First-principles data

DFT-PBEsol predicts that TiTaAl2 (space group P3m1) ((0001)-plane biaxial strain: +2.4%) (remark: doubtful: the average over energy may be far from the value at the Fermi level itself, and can even change the other way) has a N(E) within ~0.4 eV of EF of 0.849 states/eV per atom.
DFT-PBEsol gives marcasite ruthenium diphosphide a Debye temperature from elastic wave velocities of 655.7 K.
PET-MAD-S 1.6 (machine-learned potential) gives TiPt3Si4 (space group Pm) (+3% biaxial strain in the (001) plane, other dimensions held) a ΔE vs. the undeformed cell of 26.16 meV atom⁻¹ and a mean in-plane stress (negative in compression) of 8.498 GPa.
DFT-PBE predicts that Mg2Cd2Se3Te (space group Cm) ((001)-plane biaxial strain: -1.2%) has an a-axis length of 14.41 Å, a b-axis length of 4.355 Å, a cell parameter along the c axis of 7.671 Å, a density ρ of 4.460 g/cm³, an average nearest-neighbor distance of 2.641 Å and a shortest Mg nearest-neighbour distance of 2.582 Å.
SevenNet-l3i5 (machine-learned potential) predicts that PdNb2S6 (space group C2/m) (remark: doubtful: it includes the strain energy of another functional's geometry) has an E_form of -0.78 eV per atom.
Tersoff (force field) predicts that Ge3Si5 (space group Cm) has a minimum optical phonon frequency ω_min at the Γ point (imaginary modes negative) of 136.1 cm-1.
DFT-PBE gives Au3In2 (space group P-3m1) ((0001)-plane biaxial strain: +1.2%) an out-of-plane strain normal to (0001) of -0.800 %.
As measured, Co0.5Pd0.5 (alloy, Fm-3m) at ambient pressure has an ordered moment of 1.97 μB (for Co, magnetic diffuse neutron scattering). DFT-PBEsol predicts that CoPd (space group R-3m) (P = 3 GPa) has a N(E) within ~0.2 eV of EF of 1.064 states/eV per atom, a mean magnitude of the group velocity on the Fermi surface of 3.619 10⁵ m/s, a DOS spin polarization near EF of -72.95 % and a largest local spin magnetic moment μ_spin of 1.899 μ_B.
DFT-PBE gives Lu2SiO5 (space group P21/c) a shortest Si nearest-neighbour distance of 1.629 Å and a longest Si–neighbour distance in the first coordination sphere of 1.679 Å.
GFN1-xTB (tight binding) predicts that GeSi13 (space group R3m) ((0001)-plane biaxial strain: +2%) has a calculated energy gap of 0.34 eV.
PET-OMat-S (machine-learned potential) gives In2Al (space group I4/mmm) a V/N of 24.2 Å³/atom.
MACE-MPA-0 (machine-learned potential) predicts that HfWSe8 (space group P422) has an E_form of -0.48 eV per atom.
PBE+U predicts that GdFe6Si6 (space group P6/mmm) has an E_form of -0.45 eV per atom.
DFT-PBE gives Sn3Si7C2 (space group P3m1) (at 4 GPa) a N(E) within ~0.4 eV of EF of 0.200 states/eV per atom.
DFT (LDA) predicts that Sn2ZnSe3 (space group I4/mmm) has a N(E) within ~0.2 eV of EF of 0.104 states/eV per atom.
DFT-PBE predicts that Hf3ZrO8 (space group I-42m) ((100)-plane biaxial strain: +3%) has a ΔE vs. the undeformed cell of 18.43 meV atom⁻¹ and a mean in-plane stress (negative in compression) of 7.974 GPa.
AM05 gives Zn3P2 (space group Pn-3m) a N(E) within ~0.2 eV of EF of 0.122 states/eV per atom.
DFT-PBEsol predicts that InBi (space group Pmmn) (-3% biaxial strain in the (001) plane, other dimensions held) (remark: without LO-TO splitting) has a highest-frequency Γ mode without LO–TO splitting of 142 cm-1.
SevenNet-l3i5+D3(BJ) (machine-learned potential) predicts that Ga2AlAs3 (space group I-4m2) (+2% uniaxial deformation along [110]) has a ΔE vs. the undeformed cell of 1.475 meV atom⁻¹ and a tension-positive uniaxial stress of 1.071 GPa.
In the lab, unstrained GaPO4 (P3121) shows a band gap of 7.1 eV. GW (G0W0@PBE) gives GaPO4 (space group I-4) (on the lattice of AlPO4) a calculated energy gap of 7.69 eV.
DFT-PBE predicts that MgCaO2 (space group R-3m) ((11-20) in-plane biaxial strain of +2%, no out-of-plane cell relaxation) has a calculated energy gap of 3.77 eV.
DFT-PBE predicts that Ge3Si7 (space group R3m) (P = 1.5 GPa) has a (V − V0)/V0 of -1.781 %.
rVV10 gives PbBeS2 (space group P-6m2) an E_form of -0.59 eV per atom.
DFT-r2SCAN gives In3ScN4 (space group Pc) (cell parameters taken from In3AlN4) (remark: doubtful) a harmonic mean of the directional hole effective masses of 0.510 mₑ.